Computed values

Crystal, Symmetry, Case, experimental value, Method, Remark, Calculated band gap E_g [eV]
TiNb₄, Fmmm, -, -, r2SCAN+SOC, -, 0.00
alpha-Bi2O3, P21/c, -0.8% biaxial strain in the (001) plane, "unstrained Bi2O3 (α, monoclinic, P21/c): band gap = 2.8 eV", MS0, -, 2.49
CaPtSn₂Si, I4mm, -, -, HISS, -, 0.00
ordered Mg₀.₅Cd₀.₅SnSb₂, I-4, -, -, rev-vdW-DF2, -, 0.00
ordered Ge₀.₂₅Si₀.₇₅, Fmm2, -, -, HSE06, -, 0.69
HfSnO₄, Cmmm, external pressure of 3 GPa, -, N12-SX, -, 4.49
Y2In2Se5S, Cm, -, -, HSE06+D3(BJ), -, 1.38
ordered KNa₀.₅Li₀.₅ZnSe₂, C222, -, -, HSE06, -, 2.46
ordered In₀.₇₅Al₀.₂₅As₀.₅Sb₀.₅, P3m1, external pressure of 2 GPa, -, HISS+SOC, -, 0.28
TaNbAgNi, P4mm, -, -, r2SCAN, -, 0.00
BeZnGe₂P₂As₂, P1, -, -, mTASK, -, 1.67
hydrogen (H), I4/mmm, external pressure of 1 GPa, "H2 (solid, P63/mmc) at ambient pressure: optical gap = 11.1 eV (solid hydrogen, absorption edge, approximate)", HISS, -, 10.75
HfSn₂SSe₅, P3m1, -, -, HSEsol, -, 0.95
D022 NbGa₃, -, +1.6% axial strain along [001] at fixed cross-section, -, HSE06, -, 0.00
CaZn₄S₅, I-4m2, -, -, HISS, -, 3.62
Ga2Al5P4Sb3, R3m, +4.5% biaxial strain in the (11-20) plane, -, r2SCAN+rVV10, -, 0.00
Ga₂AlN₂As, Cm, -, -, HISS+SOC, doubtful, 0.67
AuCuAg, P3m1, -, -, HSE06, -, 0.00
MgHgSi2Sb4, I-4, -, -, PBEsol, doubtful: two programs disagree under PBEsol, 0.19
ordered Zr₀.₂₅Ti₀.₅Hf₀.₂₅O₂, Cmmm, -, -, HSE06, -, 3.75
α-Sr₂VO₄, I4/mmm, under biaxial strain of +1% in the (001) plane, "Sr2VO4 (I4/mmm): band gap = 0.2 eV (film, optical conductivity)", rMS-RPBEl, -, 0.00
Mg₂In, Immm, -, "Mg2In (P-62m): band gap = 0 eV (a metal, no gap)", HSE06, -, 0.00
C49 hafnium digermanide, -, under biaxial strain of -0.75% in the (001) plane, "unstrained HfGe2 (Cmcm): band gap = 0 eV (a metal, no gap)", PBEsol, -, 0.00
Ti₆Al₂As, P-62m, -, -, PBEsol, -, 0.00